{"compound": "ZnBe2MgS4", "space_group": "P-42m, No. 111", "system": "(001) biaxial strain, ε = -1%", "method": "PBEsol", "theoretical band gap [eV]": 2.97}
{"compound": "Al2TeSe4", "space_group": "I4/m", "system": "+1% biaxial strain in the (001) plane", "method": "PBEsol", "theoretical direct band gap [eV]": 1.772}
{"compound": "Zn2F3I", "space_group": "Cm, No. 8", "method": "PET-MAD-S 1.6+D3(BJ) (machine-learned potential)", "volume [Å^3/atom]": 21.7}
{"compound": "InGa5B2Sb8", "space_group": "R3m", "system": "-2% uniaxial strain along [11-20]", "method": "HSE06", "strain energy per atom [meV/atom]": 2.838, "uniaxial stress σ (positive in tension) [GPa]": -1.800}
{"compound": "Zn4HfY", "space_group": "P4/mmm, No. 123", "method": "PBEsol", "elastic tensor component C33 [GPa]": 132.5, "elastic tensor component C44 [GPa]": 71.63, "Drude plasma energy ħω_p averaged over directions [eV]": 5.121, "ab-plane unscreened plasma frequency [eV]": 5.514, "c-axis unscreened plasma energy [eV]": 4.229, "orientationally averaged ρλ figure of merit [10⁻¹⁶ Ω m²]": 10.93}
{"compound": "ZrSe5", "space_group": "Cmcm, No. 63", "method": "r²SCAN+D3(BJ)", "a [Å]": 3.705, "lattice constant b [Å]": 13.78, "cell parameter along the c axis [Å]": 12.34, "ρ [g/cm³]": 5.125, "average distance from each atom to its closest neighbor [Å]": 2.542, "shortest Zr–neighbor distance in the first coordination shell [Å]": 2.729}
{"compound": "CoIrSrB2", "space_group": "I-4m2, No. 119", "method": "AM05+SOC", "D(E) averaged from about 0.2 eV below to about 0.2 eV above EF [states/eV per atom]": 0.222}
{"compound": "B35 iron germanide", "system": "(10-10) biaxial strain, ε = +3%", "method": "r2SCAN", "cell parameter along the c axis [Å]": 4.233, "ρ [g/cm³]": 6.911, "average distance from each atom to its closest neighbor [Å]": 2.511, "shortest Ge–neighbor distance in the first coordination shell [Å]": 2.487, "longest Ge bond length in the first coordination shell [Å]": 2.571, "εzz (z normal to the (10-10) plane) [%]": -1.358, "expt.": "unstrained FeGe (P6/mmm): a = 5.002, c = 4.055 Å"}
{"compound": "rock-salt strontium oxide", "space_group": "Fm-3m, No. 225", "system": "shear strain of +3.6% between the [001] and [110] directions", "method": "PET-OMAD-S (machine-learned potential)", "remark": "without LO-TO splitting", "ω_max(Γ) [1/cm]": 199, "expt.": "unstrained SrO (Fm-3m): highest zone-centre phonon = 224 cm⁻¹"}
{"compound": "Li2CsSb", "space_group": "R-3m, No. 166", "method": "PBEsol+D3(BJ)", "elastic tensor component C13 [GPa]": 2.52, "elastic tensor component C33 [GPa]": 34.55, "elastic tensor component C44 [GPa]": 7.99, "Voigt-Reuss-Hill Poisson ratio ν_VRH": 0.179, "longitudinal wave velocity of the polycrystalline aggregate [km/s]": 3.233, "transverse elastic wave velocity in the polycrystal [km/s]": 2.022}
{"compound": "aluminum monotelluride", "space_group": "Fm-3m, No. 225", "system": "+1.5% axial strain in the [001] direction", "method": "PET-OMAD-S (machine-learned potential)", "minimum optical phonon frequency ω_min at the Γ point (imaginary modes negative) [1/cm]": 126.1}
{"compound": "TiNb3S5Se3", "space_group": "P3m1", "method": "rVV10", "ρ [g/cm³]": 4.749, "average distance from each atom to its closest neighbor [Å]": 2.534, "a [Å]": 3.458, "cell parameter along the c axis [Å]": 24.44, "average of the 6 shortest interatomic distances from the Nb site [Å]": 2.553}